Formula; Space group; System; Functional; Remark; Result; lab value
MoSSe; P-3m1, #164; -; PET-MAD-S 1.6+D3(BJ) (machine-learned potential); -; volume 19.2 Å3/atom; -
CoSbS; P213, #198; neutral Sb on the Co site, pure-element reservoirs, 24-atom supercell; MACE-MPA-0 (machine-learned potential); -; formation enthalpy 2.61 eV; -
(11-20)-oriented ordered NiP0.5As0.5 surface; P-6m2, #187; slab thickness = 3.5 Å; PBE; -; D(E) averaged from about 0.2 eV below to about 0.2 eV above E_F 0.529 states/eV per atom; -
(110)-oriented half-Heusler LiCdAs surface; -; slab thickness = 6.7 Å; PBE; -; CBM depth below vacuum 3.77 eV; -
Pb9Cd3Se4S2Te6; C2/m; -; r²SCAN; -; "theoretical density 7.743 g/cc; average nearest-neighbour interatomic distance 3.037 Å; unit cell dimension a 7.617 Å; lattice parameter b 13.19 Å; c 14.51 Å; β (conventional cell) 100.1 degrees"; -
(11-20)-oriented ScNbC2 surface; R-3m, #166; slab thickness = 9.6 Å; rev-vdW-DF2; -; calculated energy band gap 0.00 eV; -
(10-10)-oriented HfN surface; P63/mmc, #194; slab thickness = 13.6 Å; PBEsol; -; electron work function 3.79 eV; HfN (Fm-3m): work function = 3.7 eV
wurtzite AlP; P63mc; -; PBEsol; -; volume 20.5 Å3/atom; -
Ge2PBr; Pmn21; -; PBE; doubtful: the k-points may have missed a band edge, or a crossing of bands; m_e* 0.28 m_0; -
ScZrCu2; P4/mmm, #123; neutral Sc vacancy defect, pure-element reservoirs, 32-atom supercell; PBEsol; -; formation enthalpy 2.27 eV; -
ordered Hf0.75Zr0.25; Pmm2, #25; Zr-site Nb, 12.5% Nb-doped; PBEsol; -; D(E) averaged from about 0.4 eV below to about 0.4 eV above E_F 0.982 states/eV per atom; -
(001)-oriented B1 AlAs surface; -; slab thickness = 13.1 Å; rSCAN; doubtful; total density of states (TDOS) at E_F 0.366 states/eV per atom; -
GeSi11; Cm, #8; neutral Si vacancy defect (site 11 of 11), 36-atom supercell; HSE06; doubtful; "M_tot per cell 2 μB; largest local spin magnetic moment μ_spin 0.203 μB"; -
HfSeTe; P-3m1, #164; 2D sheet, 1L; PBE+D3(BJ); -; cleaving energy 0.45 J/m2; -
hexagonal antiperovskite Ba3NSb; -; -; r²SCAN; doubtful; "mean clamped-ion dielectric constant 8.892; mean long-wavelength refractive index 2.982"; -
NiH; Fm-3m; (110) surface, 11.7 Å film; PBEsol; -; E_surf 1.98 J/m2; -
Ge2SSe; Pmn21; Li substituting for Ge (next to 3 S), 12.5% Li; vdW-DF-C09; -; "calculated width of the largest electronic gap close to E_F 0.373 eV; calculated energy separation between the highest filled and lowest empty states 0.000 eV"; undoped Ge2SSe (alloy, Pnma): band gap = 1.28 eV (optical absorption)
Ta2Se5; C2/m; -; PBE+D3(BJ); doubtful; unit cell dimension a 15.46 Å; -
(110)-oriented rutile TiO2 surface; P42/mnm, #136; slab thickness = 9.7 Å; PBEsol; -; CBM depth below vacuum 5.86 eV; TiO2 (rutile, P42/mnm): electron affinity = 3.9 eV (approximate)
MnFe2Co; Cmmm; -; PET-OMat-S (machine-learned potential); -; minimum optical phonon frequency ω_min at the Γ point (imaginary modes negative) 99.14 cm⁻¹; -
layered hexagonal AlN; P63/mmc, #194; Al-site Er, 1 in every 16 substituted; PBE; -; substitution energy E_sub 1.97 eV; -
YAlO3; R32, #155; Y-site Ti, 25% Ti-doped; PBE; -; "M_tot per cell 1 μB; largest local spin magnetic moment μ_spin 0.910 μB"; -
(110)-oriented alpha-Fe surface; -; slab thickness = 17.7 Å; PBE; -; "D(E) averaged from about 0.2 eV below to about 0.2 eV above E_F 1.035 states/eV per atom; DOS spin polarization near E_F 28.78 %; largest local spin magnetic moment μ_spin 2.488 μB"; -
Pd; Fm-3m; (001) surface, 17.4 Å film; PBE+SOC; -; D(E) averaged from about 0.2 eV below to about 0.2 eV above E_F 2.070 states/eV per atom; -
(100)-oriented SrSnP surface; P4/nmm, #129; slab thickness = 10.8 Å; MACE-MPA-0 (machine-learned potential); -; E_surf 0.65 J/m2; -
6H-SiC; -; neutral C vacancy defect (site 3 of 3), 48-atom supercell; PBE; -; "average outward displacement of the defect's nearest neighbors 0.009 Å; maximum host-atom displacement Δr_max 0.070 Å"; -
Ba3N; P-31m; neutral Ba vacancy, 24-atom cell; LDA; -; D(E) averaged from about 0.4 eV below to about 0.4 eV above E_F 0.645 states/eV per atom; -
PtAg3; Pm-3m, #221; -; PBEsol; -; volume 16.1 Å3/atom; -
GaVC2; P63mc, #186; -; PBEsol; -; "harmonic mean of the directional hole effective masses 0.519 m_0; G_H 56.13 GPa; Young's modulus (Voigt–Reuss–Hill average) 152.0 GPa; C11 274.0 GPa; C12 147.2 GPa"; -
ordered In0.5Ga0.5Se; P-3m1, #164; 2D sheet, 2 monolayers; r2SCAN+D3(BJ); doubtful; ionization potential 6.08 eV; -
Heusler TiAlRu2; Fm-3m, #225; -; r²SCAN; doubtful; D(E) averaged from about 0.4 eV below to about 0.4 eV above E_F 0.710 states/eV per atom; -
(111)-oriented body-centered cubic Mo surface; -; slab thickness = 5.4 Å; SCAN; -; electron work function 4.03 eV; work function = 4.3 eV (single crystal, (111) face, thermionic emission)